Computed values

At the PBE level, tetragonal ZrSnSe4 (space group P-4m2, no. 115) (remark: without LO-TO splitting) shows a highest-frequency Γ mode without LO–TO splitting of 222 1/cm.
According to PET-OMat-S (machine-learned potential), tetragonal RuNiAl2 (space group P4/mmm, no. 123) (remark: without LO-TO splitting) has a highest-frequency Γ mode without LO–TO splitting of 379 1/cm.
According to PET-OMAD-S (machine-learned potential), cubic LiPdAl2 (space group Fm-3m, no. 225) (remark: without LO-TO splitting) has a highest-frequency Γ mode without LO–TO splitting of 421 1/cm.
At the MACE-MPA-0 (machine-learned potential) level, cubic AgAl3 (space group Pm-3m, no. 221) (remark: without LO-TO splitting) shows a highest-frequency Γ mode without LO–TO splitting of 265 1/cm.
According to PBE, 2H-YCuO2 (space group P63/mmc, no. 194) (at p = 12 GPa) (remark: without LO-TO splitting) has a highest-frequency Γ mode without LO–TO splitting of 775 1/cm.
According to optB88-vdW, zincblende GaAs (shear strain of +4.5% between the [110] and [001] directions) (remark: without LO-TO splitting) has a highest-frequency Γ mode without LO–TO splitting of 262 1/cm. Measurements on unstrained GaAs (F-43m) find a highest zone-centre phonon of 268.2 cm⁻¹ (far-infrared ellipsometry).
According to MACE-MPA-0 (machine-learned potential), Sn6Ge3Si (space group R3m) (remark: without LO-TO splitting) has a highest-frequency Γ mode without LO–TO splitting of 284 1/cm.
According to LDA, ε-FeSi (space group P213, no. 198) (at p = 8 GPa) (remark: without LO-TO splitting) has a highest-frequency Γ mode without LO–TO splitting of 509 1/cm. Experimentally, FeSi (cubic B20, P213) at ambient pressure has a highest zone-centre phonon of 454 cm⁻¹ (single crystal, 4 K, far-infrared reflectivity).
According to r2SCAN, α-SrSi2 (remark: without LO-TO splitting) has a highest-frequency Γ mode without LO–TO splitting of 411 1/cm.
According to r2SCAN, monoclinic Pb2WO5 (space group C2/m, no. 12) (remark: without LO-TO splitting) has a highest-frequency Γ mode without LO–TO splitting of 946 1/cm. When it is measured, the highest zone-centre phonon is 923 cm⁻¹ (powder, Raman and infrared spectroscopy).
At the PBEsol level, Sn3N4 (space group P31c) (remark: without LO-TO splitting) shows a highest-frequency Γ mode without LO–TO splitting of 754 1/cm.
At the PBEsol level, WO3 (space group Pm-3m) (-1.5% uniaxial strain along [001]) (remark: without LO-TO splitting) shows a highest-frequency Γ mode without LO–TO splitting of 645 1/cm.